Within LDA+SOC, In2 Se1 Te1 (space group No. 160) (remark: doubtful: the gap is so narrow that the bands may be crossed or inverted) is found to have a theoretical smallest direct gap of 0.055 eV.
A sheet of Re3Te2Se2Br (+0.5% biaxial strain in its plane) was studied in HSE06@PBE, where its theoretical smallest direct gap equals 1.753 eV.
ZnGa2S4 (space group R-3m) was studied in r2SCAN+D3(BJ), where its theoretical smallest direct gap equals 1.707 eV.
Within revTPSS, argutite (germania) ((001)-plane biaxial strain: +2%) is found to have a theoretical smallest direct gap of 1.705 eV. Measurements on unstrained GeO2 (rutile, P42/mnm) find a band gap of 4.68 eV.
Within GLLB-SC, alpha-gallium nitride ((0001)-plane biaxial strain: +2%) is found to have a theoretical smallest direct gap of 2.885 eV. Measurements on unstrained GaN (2H, P63mc) find a band gap of 3.39 eV (direct).
Within PBEsol, MgTiO3 (space group Cm) is found to have a theoretical smallest direct gap of 2.638 eV. In the lab, MgTiO3 (R-3) shows a band gap of 3.7 eV (298 K).
Lu1 O7 Sc1 Si2 (space group No. 5) was studied in HSE06 (remark: doubtful), where its theoretical smallest direct gap equals 5.277 eV.
K1 La1 Mg1 O6 Te1 (space group No. 216) was studied in PBE0@PBE, where its theoretical smallest direct gap equals 4.813 eV.
sodium iodide (space group No. 225) was studied in GW (G0W0@LDA), where its theoretical smallest direct gap equals 5.500 eV. In the lab, NaI (Fm-3m) shows a band gap of 5.8 eV.
Within B3LYP, zinc-blende GaSb (space group F-43m) is found to have a theoretical smallest direct gap of 0.979 eV. In experiments on it, the band gap is 0.73 eV (zinc blende, 300 K, direct).
Within PBE, Ge1 Pb1 S3 Se1 (space group No. 1) is found to have a theoretical smallest direct gap of 0.877 eV.
α-magnesium chloride (P = 4 GPa) was studied in r2SCAN+rVV10, where its theoretical smallest direct gap equals 6.601 eV. Experiment gives MgCl2 (R-3m) at ambient pressure a band gap of 7.5 eV (estimated from Cl K X-ray emission and absorption spectra).
Within PBEsol, Ba2 O6 Ti1 Zr1 (space group No. 123) (+4.5% strain along the [001] axis, no transverse cell relaxation) is found to have a theoretical smallest direct gap of 2.226 eV.
Ge5 N8 Si1 (space group No. 6) (+1.5% [010] uniaxial strain) was studied in HSE06@PBE, where its theoretical smallest direct gap equals 3.670 eV.
Ag1 Cu5 I6 (space group No. 6) (-0.75% [010] uniaxial strain) was studied in HSE06+D3(BJ), where its theoretical smallest direct gap equals 2.504 eV.
Within HSE06@PBE, Be3 Cd1 O4 (space group No. 6) ((001)-plane biaxial strain: -1.5%) is found to have a theoretical smallest direct gap of 3.293 eV.
Within PW91, O6 Pb1 Sr1 Ti2 (space group No. 99) is found to have a theoretical smallest direct gap of 2.360 eV.
Within GW (G0W0@PBE), Hf1 S1 Se1 (space group No. 156) (+1.5% [0001] uniaxial strain) is found to have a theoretical smallest direct gap of 2.419 eV.
Within WC, fluorite titanium dioxide (space group No. 225) is found to have a theoretical smallest direct gap of 1.820 eV. In the lab, TiO2 (anatase, I41/amd) shows a smallest direct gap of 3.5 eV.
Within rVV10, Cd1 F6 Pb1 Rb2 (space group No. 123) is found to have a theoretical smallest direct gap of 3.325 eV.
Within GW (G0W0@PBEsol), ScGaN2 (space group P-4m2) (+4.5% uniaxial strain along [100], other dimensions held) is found to have a theoretical smallest direct gap of 3.285 eV.
Al2 As1 Ga1 In1 Sb3 (space group No. 6) (-1% [010] uniaxial strain) was studied in r2SCAN, where its theoretical smallest direct gap equals 0.396 eV.
Ge1 O8 Si3 (space group No. 10) ((001)-plane biaxial strain: +2%) was studied in GLLB-SC, where its theoretical smallest direct gap equals 5.536 eV.
Cu2O (space group Pn-3m) was studied in HSEsol, where its theoretical smallest direct gap equals 2.052 eV. In experiments on it, the band gap is 2.2 eV (direct).
Within mBJ, Al2 Ga1 N4 Sc1 (space group No. 6) ((001)-plane biaxial strain: +0.8%) is found to have a theoretical smallest direct gap of 4.388 eV.
Within HSE06, GeSi3 (space group Pm) is found to have a theoretical smallest direct gap of 1.225 eV.
lithium zinc germanate (space group No. 12) was studied in HSE06@PBE, where its theoretical smallest direct gap equals 4.827 eV.
Ba1 Hf2 O6 Sr1 (space group No. 225) was studied in WC, where its theoretical smallest direct gap equals 3.550 eV.
Within HSE06, Ge2 O6 Sn1 (space group No. 21) (in the Ti2SnO6 lattice) is found to have a theoretical smallest direct gap of 3.373 eV.
Mo1 Te4 W1 (space group No. 187) was studied in HSE06, where its theoretical smallest direct gap equals 1.171 eV.
Within PBE, Al1 B1 N10 Sc8 (space group No. 166) (remark: doubtful: the gap is so narrow that the bands may be crossed or inverted) is found to have a theoretical smallest direct gap of 1.064 eV.
Within r2SCAN, Ta2NbVO10 (space group Pm) (-2.4% biaxial strain in the (001) plane) is found to have a theoretical smallest direct gap of 1.915 eV.